Task: estimate the WC result for filled skutterudite LaRu4P12.
Answer: density of electronic states g(E) within roughly 0.4 eV on either side of the Fermi level 0.215 states/eV per atom

Q: What does DFT (PBE) give for Co2Pd3Ni3Ge8 [No. 6] ((100)-plane biaxial strain: -0.8%)?
A: The density of electronic states g(E) within roughly 0.4 eV on either side of the Fermi level is 0.378 states/eV per atom, the total energy per atom referenced to zero strain is 1.063 meV/atom and the average of the two in-plane principal stresses (tension taken as positive) is -1.388 GPa.

Q: What does r2SCAN meta-GGA give for Zr2TiN3 [No. 12] (ordered, space group C2/m, 44% unlike pairs)?
A: The density of electronic states g(E) within roughly 0.4 eV on either side of the Fermi level is 0.364 states/eV per atom.

Task: estimate the PW91 result for TaNbCN [P-6].
Answer: density of electronic states g(E) within roughly 0.4 eV on either side of the Fermi level 0.368 states/eV per atom

Task: estimate the PBE+D3(BJ) result for WVS2Se2 [No. 164] (with the lattice vectors of WMoS2Se2).
Answer: density of electronic states g(E) within roughly 0.4 eV on either side of the Fermi level 0.248 states/eV per atom, spin polarisation in the vicinity of the Fermi level -13.77 % and max. atomic spin moment ms 0.796 Bohr magnetons

Task: estimate the DFT (PBEsol) result for Cu12As4S13 tennantite.
Answer: density of electronic states g(E) within roughly 0.4 eV on either side of the Fermi level 0.339 states/eV per atom

Q: What does r2SCAN meta-GGA give for ZrWN2 [No. 156]?
A: The density of electronic states g(E) within roughly 0.4 eV on either side of the Fermi level is 0.347 states/eV per atom.

Task: estimate the TPSS result for Ti3W2VN6 [Amm2].
Answer: density of electronic states g(E) within roughly 0.4 eV on either side of the Fermi level 0.399 states/eV per atom

Q: What does DFT (PBEsol) give for Sr3TiMoO7 [No. 107]?
A: The density of electronic states g(E) within roughly 0.4 eV on either side of the Fermi level is 0.229 states/eV per atom.

Task: estimate the WC result for Ru3IrO8 [No. 65] ((010)-plane biaxial strain: +1%).
Answer: density of electronic states g(E) within roughly 0.4 eV on either side of the Fermi level 0.559 states/eV per atom

Q: What does GFN1-xTB (tight binding) give for TaSi5Ge6 [No. 115] (at p = 4 GPa)?
A: The density of electronic states g(E) within roughly 0.4 eV on either side of the Fermi level is 0.595 states/eV per atom.

As measured, MgNd (Pm-3m) has an ordered moment of 2.56 μB (for Nd, give or take 0.1, at 1.6 K, by neutron diffraction, on a powder).
Q: What does DFT (PBEsol) give for MgNd [No. 123] ((001)-plane biaxial strain: +1%)?
A: The density of electronic states g(E) within roughly 0.4 eV on either side of the Fermi level is 3.560 states/eV per atom and the max. atomic spin moment ms is 3.257 Bohr magnetons.

Q: What does DFT (PBEsol) give for RhIr2NbO8 [No. 44]?
A: The density of electronic states g(E) within roughly 0.4 eV on either side of the Fermi level is 0.348 states/eV per atom.

Task: estimate the PBE+D3(BJ) result for Mo3ReS8 [No. 25] (uniaxial strain ε = +1% along [001]).
Answer: density of electronic states g(E) within roughly 0.4 eV on either side of the Fermi level 0.240 states/eV per atom, total energy per atom referenced to zero strain 0.944 meV/atom and uniaxial stress (+ tensile, − compressive) 1.808 GPa

Q: What does r2SCAN meta-GGA give for CoFe2Pt4Ni5 [No. 25]?
A: The density of electronic states g(E) within roughly 0.4 eV on either side of the Fermi level is 0.692 states/eV per atom, the spin polarisation in the vicinity of the Fermi level is -58.08 % and the max. atomic spin moment ms is 3.300 Bohr magnetons.

Task: estimate the optB88-vdW result for Ti3AlB2 [No. 194] (with the lattice vectors of Ti3AlC2).
Answer: density of electronic states g(E) within roughly 0.4 eV on either side of the Fermi level 0.670 states/eV per atom

Task: estimate the LDA (VWN) result for YNi4B [P6/mmm] (+3.6% biaxial strain in the (10-10) plane).
Answer: density of electronic states g(E) within roughly 0.4 eV on either side of the Fermi level 0.621 states/eV per atom

Task: estimate the vdW-DF-cx result for Co2Pd2SiGe [No. 6].
Answer: density of electronic states g(E) within roughly 0.4 eV on either side of the Fermi level 0.688 states/eV per atom, spin polarisation in the vicinity of the Fermi level -32.54 % and max. atomic spin moment ms 0.687 Bohr magnetons

Task: estimate the DFT (PBE) result for RuCoNi2Si8 [P2/m] (-2% biaxial strain in the (001) plane).
Answer: density of electronic states g(E) within roughly 0.4 eV on either side of the Fermi level 0.253 states/eV per atom

Task: estimate the r2SCAN meta-GGA result for Ti8Al4CN3 [P-3m1] (+2% biaxial strain in the (0001) plane, other dimensions held).
Answer: density of electronic states g(E) within roughly 0.4 eV on either side of the Fermi level 0.440 states/eV per atom, total energy per atom referenced to zero strain 12.06 meV/atom and average of the two in-plane principal stresses (tension taken as positive) 7.164 GPa

Task: estimate the DFT-LDA result for Mo3ReS5Se3 [Cm] (+2.4% biaxial strain in the (100) plane) (remark: doubtful).
Answer: density of electronic states g(E) within roughly 0.4 eV on either side of the Fermi level 0.278 states/eV per atom

Q: What does DFT (PBEsol) give for ReMoO6 [P21/m]?
A: The density of electronic states g(E) within roughly 0.4 eV on either side of the Fermi level is 0.172 states/eV per atom.

Task: estimate the DFT (PBEsol) result for TaNb5N6 [No. 8] ((001)-plane biaxial strain: +1.5%).
Answer: density of electronic states g(E) within roughly 0.4 eV on either side of the Fermi level 0.213 states/eV per atom

Q: What does PW91 give for W3Mo5N8 [No. 164] (at p = 3 GPa)?
A: The density of electronic states g(E) within roughly 0.4 eV on either side of the Fermi level is 0.389 states/eV per atom.